DFT results

With r²SCAN, we obtain for Ba3NiSb2O9 in P-3m1 a cell volume per atom of 13.6 Å³ per atom. When Ba3NiSb2O9 (P63mc) is measured, the volume is 14.15 Å³/atom (diffraction).

Calculations on ScPtBi in P4/nmm with r²SCAN yield a density ρ of 10.72 g/cm^3, a cohesive energy E_c of 4.73 eV/atom and a density of states at the Fermi energy of 0.414 per eV per atom.

Calculations on NiZnAl4 in I4/mcm with r²SCAN yield a heat of formation of -0.24 eV/atom.

With GGA-PBEsol, we obtain for Cr5GeB2 in I4/mcm a density ρ of 7.27 g/cm^3, a formation energy ΔE_cp relative to the most competing phases of 66 meV atom⁻¹ and a density of states at the Fermi energy of 1.00 per eV per atom.

With r²SCAN, we obtain for the (100) surface of Ca3GaN in Pm-3m a surface energy of 0.69 J m-2.

With r²SCAN, we obtain for the (50-1) surface of V8MoCr2 in C2/m an E_vac − E_F of 3.65 eV.

Calculations on Ni6(P3O10)(P2O7)2 in P21/m with r2SCAN+U (remark: the magnetic order is undecided) yield a magnetic moment per atom of 0.32 Bohr magnetons per atom.

With r2SCAN+U, we obtain for LiNbO3-type MnSnO3 a shear elastic modulus of 81 GPa and an elastic modulus of 212 GPa.

Calculations on Gd3MoO7 in P212121 with r2SCAN+U yield a calculated smallest direct band-gap energy E_g,dir of 1.80 eV.

With AFQMC on cohesion (against r2SCAN+rVV10), we obtain for defect chalcopyrite HgGa2Se4 an AFQMC correction to the cohesive energy of -0.09 eV/atom.

With r²SCAN, we obtain for CuCdAlTe3 in I-42d a calculated bandgap energy of 1.31 eV.

With r2SCAN+rVV10, we obtain for EuHfF7 in P21/m a heat of formation of -4.04 eV/atom.

Calculations on Na2BeCl4 in Pnma with r²SCAN yield a magnetic moment per atom of 0.00 Bohr magnetons per atom.

With HSE06, we obtain for ZnInSbTe in R3m a calculated smallest direct band-gap energy E_g,dir of 1.03 eV and a calculated E_g (with SOC) of 0.76 eV.

With r²SCAN, we obtain for the (100) surface of MgMo3S4 in P1 a surface energy of 0.57 J m-2.

With G0W0 with the Wannier-Mott model (from r2SCAN), we obtain for BaSn3S4 in Pm (remark: with the binding by the Wannier-Mott model) a calculated E_g^opt (G0W0+BSE) of 1.48 eV and a lowest G₀W₀-BSE excitation energy at Q = 0 of 1.48 eV.

Calculations on the (211) surface of Ca2TiO4 in I4/mmm with r²SCAN yield a surface energy of 1.09 J m-2.

With the RPA on formation and cohesion (on r2SCAN's orbitals), we obtain for FeSi-type RuSi an energy of formation from the elements within the RPA of -0.61 eV/atom and a RPA cohesive energy of 6.13 eV/atom. In the lab, RuSi (phase not stated) shows a formation enthalpy of -0.438 eV/atom (298 K).

With r²SCAN, we obtain for AlHf4N3 in Pm-3m a magnetic moment per atom of 0.00 Bohr magnetons per atom.

With HSE06, we obtain for ordered CaSe0.8S0.2 in Immm a calculated bandgap energy of 3.03 eV.

Calculations on K3NaP2O6F2 in P-3m1 with r²SCAN yield a cell volume per atom of 14.9 Å³ per atom. Experimentally, it has a volume of 15.14 Å³/atom (diffraction).

With r²SCAN, we obtain for FeIr3 in Pm-3m a density ρ of 19.05 g/cm^3, a formation energy ΔE_cp relative to the most competing phases of 31 meV atom⁻¹, a cohesive energy E_c of 6.59 eV/atom and a density of states at the Fermi energy of 0.93 per eV per atom. In experiments on it, the density is 19.3 g/cm³ (chengdeite, X-ray density).

With diffusion Monte Carlo on cohesion (with LDA's fixed nodes), we obtain for Li4Ca(BO3)2 in Pnnm a DMC cohesive energy of 5.53 eV/atom.

With r2SCAN+U, we obtain for Ba3Mo2O8 in C2 a largest site-resolved magnetic moment of 0.42 μ_B, a volume magnetization μ_0M of 0.00 T and an energy of the lowest non-ferromagnetic order relative to the ferromagnetic state of -1 meV per magnetic atom.